Computed values

1. TaMo8 (I4/mmm), at 4.5 GPa: optB88-vdW density of states N(E) averaged over approximately EF ± 0.2 eV 0.545 states/eV per atom
2. Nb2O5 (niobium pentoxide) (C2/m, No. 12): MACE-MPA-0 (machine-learned potential) (remark: doubtful: it relaxed to a cell whose proportions differ from the given one's by over 8%) formation energy from the elements -2.64 eV atom⁻¹; vs measured: Nb2O5 (phase not stated): formation enthalpy -1940 kJ/mol, or -2.872 eV/atom
3. FePb2 (P42/mnm, No. 136): BEEF-vdW (remark: not the ground state) density of states N(E) averaged over approximately EF ± 0.2 eV 1.230 states/eV per atom, degree of spin polarisation around EF -52.64 %, maximum local spin moment 1.990 μ_B
4. SrCu2Te2 (I4/mmm, No. 139), +1.2% uniaxial deformation along [100]: r²SCAN (remark: without LO-TO splitting) top zone-centre optical mode 142 1/cm
5. high-temperature tetragonal niobium oxyphosphate: SevenNet-0+D3(BJ) (machine-learned potential) (remark: without LO-TO splitting) top zone-centre optical mode 1109 1/cm
6. SiGe (P-3m1, No. 164): r²SCAN (remark: without LO-TO splitting) top zone-centre optical mode 490 1/cm; vs measured: Si0.5Ge0.5 (diamond-type random alloy, Fd-3m): highest zone-centre phonon 490 cm⁻¹ (film, 300 K, Raman scattering)
7. CdHgSTe (Pm, No. 6): HSE06 atomic volume 30.4 Å^3/atom
8. Nb3Al5 (Pmmm): MACE-MPA-0 (machine-learned potential) lowest ω_opt(Γ) (< 0 if imaginary) 131.8 1/cm
9. GeSi2 (I-4m2, No. 119), -2% isotropic strain within the (001) plane: PET-MAD-S 1.6 (machine-learned potential) atomic volume 20.5 Å^3/atom
10. Nb4VCrC2N4 (Cm, No. 8), -3% isotropic strain within the (100) plane: r²SCAN (remark: without LO-TO splitting) top zone-centre optical mode 764 1/cm
11. Cs3AgTe (P63/m, No. 176): SevenNet-0 (machine-learned potential) isotropic shear modulus μ (Hill approximation) 2.94 GPa, Hill-averaged Young's modulus 8.04 GPa, elastic stiffness c11 11.86 GPa, elastic stiffness c12 10.11 GPa, elastic stiffness c13 5.63 GPa, elastic stiffness c33 26.74 GPa
12. La2ScAu (P4mm, No. 99): PBEsol D_calc 8.164 g/cm3, average nearest-neighbor distance ⟨dNN⟩ 3.101 Å, unit cell dimension a 3.554 Å, c-axis lattice parameter 8.367 Å, mean Au-site bond distance (CN = 4) 2.834 Å
13. NbGaF6 (P312), +1.6% biaxial strain in the (0001) plane: rMS-RPBEl calculated band gap 4.12 eV
14. NbWAl (I4mm, No. 107), at the lattice parameters of VWAl: r²SCAN average nearest-neighbor distance ⟨dNN⟩ 2.661 Å, mean Nb-site bond distance (CN = 14) 2.861 Å
15. WRuIr2 (P4/mmm, No. 123): PBEsol (remark: without LO-TO splitting) top zone-centre optical mode 201 1/cm
16. Lu2WO6 (I-42m, No. 121): PET-MAD-S 1.6 (machine-learned potential) (remark: without LO-TO splitting) top zone-centre optical mode 1009 1/cm
17. SrV2O6 (strontium metavanadate) (C2/m, No. 12), +0.8% isotropic strain within the (010) plane: r2SCAN+D3(BJ) lowest ω_opt(Γ) (< 0 if imaginary) 89.16 1/cm, ⟨ε∞⟩ 4.590, long-wavelength refractive index n∞ averaged over polarisation directions 2.142
18. Sc3Pb (P63/mmc, No. 194): PET-OMat-S (machine-learned potential) lowest ω_opt(Γ) (< 0 if imaginary) 74.14 1/cm
19. Ba2FeH6 (Fm-3m, No. 225): MS-B86bl calculated band gap 1.79 eV
20. AgCu8 (I4/mmm, No. 139): HSE06 calculated band gap 0.00 eV
21. Mg2AlGa3O8 (Cm): HSE06 formation energy from the elements -2.34 eV atom⁻¹
22. CsYCdCl6 (P312, No. 149): HSE06 (remark: doubtful) hole effective mass mh* harmonically averaged over directions 8.018 m_0
23. BaAu3Ge (I4mm, No. 107): TM (remark: doubtful: the cell isn't fully relaxed) calculated band gap 0.00 eV
24. BaMg2Pb3S6 (C2/m, No. 12): MACE-MPA-0+D3(BJ) (machine-learned potential) isotropic shear modulus μ (Hill approximation) 28.19 GPa, Hill-averaged Young's modulus 72.03 GPa, Poisson's ratio νH in the Hill approximation 0.278, aggregate compressional wave velocity VP 3.986 km/s, polycrystalline transverse sound velocity 2.212 km/s, Debye temperature derived from elastic moduli 254.2 K